DFT results

formula, symmetry, case, theory, result, observed
PtReTe4, "P2/m, #10", -, rev-vdW-DF2, calculated density 9.680 g/cm³; mean NN distance 2.691 Å; lattice parameter a 5.654 Å; b-axis lattice constant 3.851 Å; c 7.028 Å; conventional unit cell angle β 91.64 °, -
wurtzite SiGe, P63mc, "+3% biaxial strain in the (0001) plane, other dimensions held", Tersoff (force field), frequency of the lowest Γ-point optical mode (negative values denote imaginary frequencies) 120.8 1/cm, -
PdCoGe2, "Pmn21, #31", -, DFT (PBE), density of states within about 0.2 eV of the Fermi energy 0.467 states/eV per atom, -
LuTaO4 (lutetium tantalate), "Pc, #7", -, MACE-MPA-0 (machine-learned potential), bulk modulus B 149 GPa, -
ordered Ga0.5Al0.5, "R-3m, #166", -, PBE+D3(BJ), average volume per atom 16.6 Å³ per atom, -
SnSi5C4Ge2, "P3m1, #156", -1.5% strain applied along the [1-100] axis, PET-OMat-S (machine-learned potential), average volume per atom 14.5 Å³ per atom, -
NdFe4Co5Si4, I4/mcm, -, DFT (PBE), lattice parameter a 7.821 Å; c 11.38 Å, -
TaSnS2Se2, C2/m, -, PBE+D3(BJ), density of states within about 0.2 eV of the Fermi energy 0.341 states/eV per atom, -
rutile GeO2, P42/mnm, +0.5% biaxial strain in the (001) plane, PBE+D3(BJ)-ATM, ε(0) 15.2, "unstrained GeO2 (P42/mnm): static permittivity 14.5 (single crystal, in the basal plane, infrared reflectance)"
ordered Ga0.5Al0.5Te, -, "two-dimensional structure, strained +0.8% along both in-plane axes", PBE0@PBE, calculated lowest direct band-gap energy E_dir 3.594 eV, -
ZrTiSiGe, "Pmm2, #25", +3% strain applied along the [100] axis, DFT (PBEsol), calculated bandgap 0.00 eV, -
PbGa2O4, "Cc, #9", -, DFT (LDA), average volume per atom 14.6 Å³ per atom, PbGa2O4 (P1): volume 15.07 Å³/atom (diffraction)